Formula & Symmetry & Case & Functional & Remark & Result \\
\hline
Cd₂SbI & I-42d, tetragonal & temperature: 300 & Boltzmann equation in r²SCAN+rVV10 & - & mean relative spectral width of the phonon modes at room temperature from Boltzmann transport theory at the r²SCAN level 8.00 % \\
Ge₃Te₄ & R-3m, rhombohedral & - & r²SCAN+rVV10 & - & crystal density 6.34 g/cc; E_compound − E_competing phases 29 meV per atom; density of states at the Fermi level 0.61 per eV per atom \\
TaNbS4 & P-6m2 & - & r²SCAN & - & reflectance contrast between polarisations at 633 nm 7 points \\
silver metagermanate (Ag₂GeO₃) & P4₂/n, tetragonal & - & r²SCAN+rVV10 & - & E_f -0.95 eV/atom \\
TlBi2SbTe2I6 & C2 & (101) surface & r²SCAN+rVV10 & - & γ_surf 0.20 J/m^2 \\
Pb3Mg2GeV2O12 & I41/acd & temperature: 300 & r²SCAN+U & - & phonon thermal conductivity in the c direction at room temperature from the BTE with r2SCAN+U force constants 1.02 W m⁻¹ K⁻¹ \\
InIr₂Ta₂Sb & P-4m2, tetragonal & - & r²SCAN+rVV10 & - & B0 200 GPa \\
ruthenium tetraphosphide (RuP₄) & P4₁2₁2, tetragonal & temperature: 600, bands: hse06, carriers: holes, doping: 19 & perturbation theory (r²SCAN) & - & high-frequency dielectric constant used as input to AMSET 15.6 \\
Nb3MnFe4Sb4 & P-43m & - & r²SCAN & - & V/N 17.4 Å3/atom \\
Ni₆La₆P₁₆S & I-43m, cubic & pH: 7 & a Pourbaix diagram (r²SCAN, with tabulated energies of ions and oxides) & - & thermodynamic driving force for aqueous decomposition at pH 7 and a potential of 1.23 V 6.60 eV/atom; fraction of non-O, non-H atoms dissolved or released as gas at pH 7 and 1.23 V 59 %; volume ratio of oxygen-containing solid products to the parent phase at pH 7 and 1.23 V 0.9 \\
LaTiN2 & Pnma & - & r²SCAN & - & B0 167 GPa \\
LiCaAg2SnBi & P-4m2 & - & r²SCAN & - & hyperbolic bandwidth 0.00 eV; C* 21; perceptual lightness L* 57; CIELAB red–green component 16; colour coordinate b* -14; lowest of the three principal plasma energies 3.38 eV \\
KNaCaSiS4 & P2 & - & HSE & - & V/N 24.2 Å3/atom \\
Be₄Ni₃Co & Im-3m, cubic & - & r²SCAN & - & V/N 8.6 Å3/atom \\
samarium oxyfluoride (SmOF) & R-3m, rhombohedral & - & r²SCAN, at 300 K with vibrations & - & mean atomic volume at room temperature (r²SCAN, lattice vibrations included) 14.38 Å3/atom \\
trifluorochlorosilane (SiClF₃) & R3m, rhombohedral & (10-11) face & r²SCAN+rVV10 & - & γ_surf 0.08 J/m^2 \\
double perovskite strontium aluminum tantalate & - & temperature: 300 & r²SCAN & - & maximum directional lattice thermal conductivity at room temperature from the Boltzmann transport equation with r2SCAN 9.07 W m⁻¹ K⁻¹; isotopically pure average lattice thermal conductivity at room temperature (r2SCAN, BTE) 9.09 W m⁻¹ K⁻¹; proportion of heat-carrying phonon scattering due to four-phonon interactions in an r2SCAN BTE calculation at room temperature 16.0 %; thermal-conductivity-weighted median phonon mean free path at room temperature from r2SCAN BTE calculations 6.9 nm; lattice thermal conductivity along the a axis at room temperature from the Boltzmann transport equation with r2SCAN 9.07 W m⁻¹ K⁻¹; κL along b at room temperature (r2SCAN, phonon BTE) 9.07 W m⁻¹ K⁻¹ \\
magnesium nitride (Mg₃N₂) & P6₃/mmc, hexagonal & (0001) face & r²SCAN & may be polar & γ_surf 1.68 J/m^2 \\
Bi₂O₂ICl & P4/nmm, tetragonal & - & r²SCAN+rVV10 & - & crystal density 7.89 g/cc; E_compound − E_competing phases 4 meV per atom; cohesive energy 3.56 eV/atom \\
La₂BaO₄(311) surface & Fd-3m, cubic & - & r²SCAN & - & γ_surf 0.83 J/m^2 \\
yttrium pyrogermanate (Y₂Ge₂O₇) & C2/m, monoclinic & - & HSE & - & calculated energy band gap 5.94 eV \\
Cd₂SbAs₃(110) surface & C2, monoclinic & - & r²SCAN+rVV10 & - & γ_surf 0.60 J/m^2 \\
BiMgLi₃Se & R3m, rhombohedral & - & r²SCAN+rVV10 & - & modulus of rigidity 24 GPa; elastic modulus (E) 58 GPa \\
CrTiO3 & R-3 & - & r²SCAN & - & modulus of rigidity 108 GPa; elastic modulus (E) 279 GPa \\